{"formula": "CdIn2Se4", "sg": "I-42m", "xc": "DFT (r2SCAN)", "phonon-induced slope of E_g(T) at 300 K without thermal expansion [meV/K]": -0.49, "band gap ZPR at fixed lattice parameters [meV]": -61, "electron-phonon renormalization of the band gap at 300 K (fixed lattice) [meV]": -176}
{"formula": "ZnIr₂S₄", "sg": "#227", "xc": "DFT (r2SCAN)", "thermal expansion contribution to the band gap temperature coefficient at 300 K [meV/K]": -0.01, "thermal-expansion term of the zero-point band-gap renormalisation [meV]": -2, "implicit (lattice dilation) shift of E_g at 300 K from its static-lattice value [meV]": -4}
{"formula": "Li₂O", "sg": "#225", "xc": "DFT (r2SCAN)", "dE_g/dT at 300 K [meV/K]": -0.44, "zero-point renormalisation (ZPR) of E_g [meV]": -633, "band gap renormalization at 300 K [meV]": -681, "E_g(300 K) − E_g(0 K) [meV]": -48, "average electronic contribution to the dielectric constant": 2.70, "lab value": "electronic permittivity = 2.68 (infrared reflectivity)"}
{"formula": "orthorhombic antiperovskite Sr₃SiO", "xc": "DFT (r2SCAN)", "phonon-induced slope of E_g(T) at 300 K without thermal expansion [meV/K]": 0.05, "band gap ZPR at fixed lattice parameters [meV]": -35, "electron-phonon renormalization of the band gap at 300 K (fixed lattice) [meV]": -15}
{"formula": "CuMg₂InS₄", "sg": "#121", "xc": "DFT (r2SCAN)", "phonon-induced slope of E_g(T) at 300 K without thermal expansion [meV/K]": -0.51, "band gap ZPR at fixed lattice parameters [meV]": -123, "electron-phonon renormalization of the band gap at 300 K (fixed lattice) [meV]": -225}
{"formula": "In₂TeSe₄", "sg": "#87", "xc": "DFT (r2SCAN)", "phonon-induced slope of E_g(T) at 300 K without thermal expansion [meV/K]": -0.97, "band gap ZPR at fixed lattice parameters [meV]": -122, "electron-phonon renormalization of the band gap at 300 K (fixed lattice) [meV]": -350}
{"formula": "GaAl₃N₄", "sg": "#8", "xc": "DFT (r2SCAN)", "dE_g/dT at 300 K [meV/K]": -0.47, "zero-point renormalisation (ZPR) of E_g [meV]": -395, "band gap renormalization at 300 K [meV]": -465, "E_g(300 K) − E_g(0 K) [meV]": -70, "average electronic contribution to the dielectric constant": 4.50}
{"formula": "GeS₂", "sg": "#122", "xc": "DFT (r2SCAN)", "thermal expansion contribution to the band gap temperature coefficient at 300 K [meV/K]": 0.14, "thermal-expansion term of the zero-point band-gap renormalisation [meV]": 16, "implicit (lattice dilation) shift of E_g at 300 K from its static-lattice value [meV]": 59}
{"formula": "CaAl₂O₄", "sg": "#11", "xc": "DFT (r2SCAN)", "phonon-induced slope of E_g(T) at 300 K without thermal expansion [meV/K]": -0.49, "band gap ZPR at fixed lattice parameters [meV]": -657, "electron-phonon renormalization of the band gap at 300 K (fixed lattice) [meV]": -724}
{"formula": "2H-Si", "xc": "DFT (r2SCAN)", "dE_g/dT at 300 K [meV/K]": -0.23, "zero-point renormalisation (ZPR) of E_g [meV]": -49, "band gap renormalization at 300 K [meV]": -92, "E_g(300 K) − E_g(0 K) [meV]": -43, "average phonon energy [meV]": 42}
{"formula": "dehydroxylated pyrophyllite (Al₂Si₄O₁₁)", "xc": "DFT (r2SCAN)", "phonon-induced slope of E_g(T) at 300 K without thermal expansion [meV/K]": -1.06, "band gap ZPR at fixed lattice parameters [meV]": -874, "electron-phonon renormalization of the band gap at 300 K (fixed lattice) [meV]": -1037}
{"formula": "α-MgSO₄", "xc": "DFT (r2SCAN)", "phonon-induced slope of E_g(T) at 300 K without thermal expansion [meV/K]": -0.96, "band gap ZPR at fixed lattice parameters [meV]": -784, "electron-phonon renormalization of the band gap at 300 K (fixed lattice) [meV]": -929}
{"formula": "CaY₂O₄", "sg": "#227", "xc": "DFT (r2SCAN)", "phonon-induced slope of E_g(T) at 300 K without thermal expansion [meV/K]": -0.49, "band gap ZPR at fixed lattice parameters [meV]": -452, "electron-phonon renormalization of the band gap at 300 K (fixed lattice) [meV]": -520}
{"formula": "InAl₇N₈", "sg": "#8", "xc": "DFT (r2SCAN)", "thermal expansion contribution to the band gap temperature coefficient at 300 K [meV/K]": -0.07, "thermal-expansion term of the zero-point band-gap renormalisation [meV]": -57, "implicit (lattice dilation) shift of E_g at 300 K from its static-lattice value [meV]": -65}
{"formula": "ScAlN₂", "sg": "#26", "xc": "DFT (r2SCAN)", "thermal expansion contribution to the band gap temperature coefficient at 300 K [meV/K]": -0.02, "thermal-expansion term of the zero-point band-gap renormalisation [meV]": -13, "implicit (lattice dilation) shift of E_g at 300 K from its static-lattice value [meV]": -15}
{"formula": "MgCdSn₂As₄", "sg": "#82", "xc": "DFT (r2SCAN)", "thermal expansion contribution to the band gap temperature coefficient at 300 K [meV/K]": -0.08, "thermal-expansion term of the zero-point band-gap renormalisation [meV]": -18, "implicit (lattice dilation) shift of E_g at 300 K from its static-lattice value [meV]": -30}
{"formula": "wurtzite-stannite Cu2CdGeS4", "sg": "Pmn21", "xc": "DFT (r2SCAN)", "phonon-induced slope of E_g(T) at 300 K without thermal expansion [meV/K]": -0.16, "band gap ZPR at fixed lattice parameters [meV]": -57, "electron-phonon renormalization of the band gap at 300 K (fixed lattice) [meV]": -82}
{"formula": "InAlSb₂", "sg": "#115", "xc": "DFT (r2SCAN)", "thermal expansion contribution to the band gap temperature coefficient at 300 K [meV/K]": -0.04, "thermal-expansion term of the zero-point band-gap renormalisation [meV]": -9, "implicit (lattice dilation) shift of E_g at 300 K from its static-lattice value [meV]": -16}
{"formula": "orthorhombic InVO₄", "xc": "DFT (r2SCAN)", "thermal expansion contribution to the band gap temperature coefficient at 300 K [meV/K]": -0.01, "thermal-expansion term of the zero-point band-gap renormalisation [meV]": -6, "implicit (lattice dilation) shift of E_g at 300 K from its static-lattice value [meV]": -8}
{"formula": "InGaO₃", "sg": "#148", "xc": "DFT (r2SCAN)", "phonon-induced slope of E_g(T) at 300 K without thermal expansion [meV/K]": -0.52, "band gap ZPR at fixed lattice parameters [meV]": -375, "electron-phonon renormalization of the band gap at 300 K (fixed lattice) [meV]": -455}
{"formula": "BaSi2As2", "sg": "P42mc", "xc": "DFT (r2SCAN)", "phonon-induced slope of E_g(T) at 300 K without thermal expansion [meV/K]": -0.12, "band gap ZPR at fixed lattice parameters [meV]": -40, "electron-phonon renormalization of the band gap at 300 K (fixed lattice) [meV]": -60}
{"formula": "wurtzite ZnS", "sg": "#186", "xc": "DFT (r2SCAN)", "dE_g/dT at 300 K [meV/K]": -0.57, "zero-point renormalisation (ZPR) of E_g [meV]": -130, "band gap renormalization at 300 K [meV]": -241, "E_g(300 K) − E_g(0 K) [meV]": -111, "average electronic contribution to the dielectric constant": 5.40, "lab value": "ZnS (phase not stated): electronic permittivity = 5"}
{"formula": "stannite-type Cu₂HgGeS₄", "xc": "DFT (r2SCAN)", "thermal expansion contribution to the band gap temperature coefficient at 300 K [meV/K]": -0.15, "thermal-expansion term of the zero-point band-gap renormalisation [meV]": -23, "implicit (lattice dilation) shift of E_g at 300 K from its static-lattice value [meV]": -56}
{"formula": "Cd2Ge2AsP3", "sg": "C2", "xc": "DFT (r2SCAN)", "phonon-induced slope of E_g(T) at 300 K without thermal expansion [meV/K]": -0.20, "band gap ZPR at fixed lattice parameters [meV]": -38, "electron-phonon renormalization of the band gap at 300 K (fixed lattice) [meV]": -77}
{"formula": "Cu₂MgSiSe₄", "sg": "#31", "xc": "DFT (r2SCAN)", "dE_g/dT at 300 K [meV/K]": -0.33, "zero-point renormalisation (ZPR) of E_g [meV]": -83, "band gap renormalization at 300 K [meV]": -142, "E_g(300 K) − E_g(0 K) [meV]": -59, "average electronic contribution to the dielectric constant": 7.00}
{"formula": "Ruddlesden-Popper Sr₂TiO₄", "xc": "DFT (r2SCAN)", "phonon-induced slope of E_g(T) at 300 K without thermal expansion [meV/K]": -0.21, "band gap ZPR at fixed lattice parameters [meV]": -438, "electron-phonon renormalization of the band gap at 300 K (fixed lattice) [meV]": -451}
{"formula": "MgZn₂Te₃", "sg": "#9", "xc": "DFT (r2SCAN)", "dE_g/dT at 300 K [meV/K]": -0.57, "zero-point renormalisation (ZPR) of E_g [meV]": -79, "band gap renormalization at 300 K [meV]": -208, "E_g(300 K) − E_g(0 K) [meV]": -129, "average electronic contribution to the dielectric constant": 6.70}
{"formula": "shandite-type Co₃InSnS₂", "xc": "DFT (r2SCAN)", "dE_g/dT at 300 K [meV/K]": -0.12, "zero-point renormalisation (ZPR) of E_g [meV]": -25, "band gap renormalization at 300 K [meV]": -50, "E_g(300 K) − E_g(0 K) [meV]": -25, "average electronic contribution to the dielectric constant": 30.40}
{"formula": "cubic Cu₃N", "xc": "DFT (r2SCAN)", "phonon-induced slope of E_g(T) at 300 K without thermal expansion [meV/K]": 0.08, "band gap ZPR at fixed lattice parameters [meV]": 4, "electron-phonon renormalization of the band gap at 300 K (fixed lattice) [meV]": 24}
{"formula": "double perovskite La₂ZnPtO₆", "xc": "DFT (r2SCAN)", "dE_g/dT at 300 K [meV/K]": -0.64, "zero-point renormalisation (ZPR) of E_g [meV]": -374, "band gap renormalization at 300 K [meV]": -471, "E_g(300 K) − E_g(0 K) [meV]": -97, "average electronic contribution to the dielectric constant": 5.80}
{"formula": "YAgO₂", "sg": "#194", "xc": "DFT (r2SCAN)", "dE_g/dT at 300 K [meV/K]": -0.76, "zero-point renormalisation (ZPR) of E_g [meV]": -342, "band gap renormalization at 300 K [meV]": -495, "E_g(300 K) − E_g(0 K) [meV]": -153, "average electronic contribution to the dielectric constant": 4.60}
{"formula": "andalusite (Al₂SiO₅)", "xc": "DFT (r2SCAN)", "dE_g/dT at 300 K [meV/K]": -0.75, "zero-point renormalisation (ZPR) of E_g [meV]": -848, "band gap renormalization at 300 K [meV]": -943, "E_g(300 K) − E_g(0 K) [meV]": -95, "average electronic contribution to the dielectric constant": 2.70}